DFT results

Cd2ZnTe2Se (space group Cmc21), (100) surface
functional: r2SCAN+rVV10
ionisation energy: 5.67 eV

CuAu-I-type MnPd
functional: r2SCAN with spin-orbit coupling in second variation
orbital contribution μ_L to the moment of the most magnetic atom in r²SCAN: 0.003 Bohr magnetons

Mn7O12Sr (space group Im-3)
functional: r2SCAN+U
ΔH_f: -2.16 eV/atom

AsCuIn2S2 (space group I-4m2)
functional: r2SCAN+rVV10
mean atomic volume: 23.2 Å³ per atom

MnF4 (manganese tetrafluoride) (space group I4_1/a), (211) slab
functional: r2SCAN+U
surface energy γ: 0.32 J/m2

Ti4Ir3 (space group P-1)
functional: PBEsol+DMFT at 600 K with a fixed double counting
magnetic-ion contribution to the states at the poorer edge of the DMFT gap (0 if there is no gap or a wide band sets it): 0.00 %

AgInSeTe (space group Cc)
functional: r2SCAN+rVV10
magnetization M: 0.00 Bohr magnetons per atom

Au2O3 (auric oxide) (space group Fdd2)
functional: r2SCAN
mean atomic volume: 13.2 Å³ per atom
experiment: volume = 12.95 Å³/atom (diffraction)